{"formula": "PtPdSe2S2", "sg": "#2", "case": "-2% uniaxial strain along [001]", "xc": "rev-vdW-DF2", "volume [Å³ per atom]": 21}
{"formula": "ScGaO3", "sg": "#161", "xc": "GGA-PBEsol", "volume [Å³ per atom]": 11}
{"formula": "A-La2O3", "case": "+2% uniaxial strain along [0001]", "xc": "SevenNet-l3i5+D3(BJ) (machine-learned potential)", "volume [Å³ per atom]": 16, "lab value": "unstrained La2O3 (Ia-3): volume = 18.62 Å³/atom (diffraction)"}
{"formula": "ErFe4Si2", "sg": "#58", "xc": "GGA-PBE", "volume [Å³ per atom]": 13}
{"formula": "ordered In0.5Al0.5P", "sg": "#115", "xc": "r²SCAN", "volume [Å³ per atom]": 23}
{"formula": "WZrS2Te2", "sg": "Pm", "case": "+0.8% uniaxial strain along [010]", "xc": "PBE+D3(BJ)", "volume [Å³ per atom]": 24}
{"formula": "Y3InN4", "sg": "#221", "xc": "PBE+rVV10L", "volume [Å³ per atom]": 14}
{"formula": "beta-NiMn", "xc": "r²SCAN", "volume [Å³ per atom]": 13, "lab value": "volume = 13.23 Å³/atom (diffraction)"}
{"formula": "ordered SnSSe0.5Te0.5", "sg": "#156", "case": "-1% biaxial strain in the (0001) plane", "xc": "PBE+D3(BJ)", "volume [Å³ per atom]": 25}
{"formula": "AgCrS2", "sg": "#160", "case": "-0.75% uniaxial strain along [1-100]", "xc": "GGA-PBEsol", "volume [Å³ per atom]": 17, "lab value": "unstrained AgCrS2 (R3m): volume = 17.93 Å³/atom (4 K, diffraction)"}
{"formula": "TaW3Ag", "sg": "#8", "case": "at 5 GPa", "xc": "EAM (force field)", "volume [Å³ per atom]": 17}
{"formula": "Sn2GeAs4", "sg": "#11", "xc": "GGA-PBEsol", "volume [Å³ per atom]": 30}
{"formula": "AlBNAs", "sg": "#187", "case": "-0.5% biaxial strain in the (0001) plane", "xc": "PBE+D3(BJ)", "volume [Å³ per atom]": 15}
{"formula": "LiYF2I2", "sg": "#160", "xc": "PBE+D3(BJ)", "volume [Å³ per atom]": 25}
{"formula": "Na3Cl2Br", "sg": "#139", "xc": "SevenNet-0 (machine-learned potential)", "volume [Å³ per atom]": 25}
{"formula": "ordered AlP0.5Sb0.5", "sg": "#160", "case": "at 8 GPa", "xc": "MACE-MPA-0 (machine-learned potential)", "volume [Å³ per atom]": 23}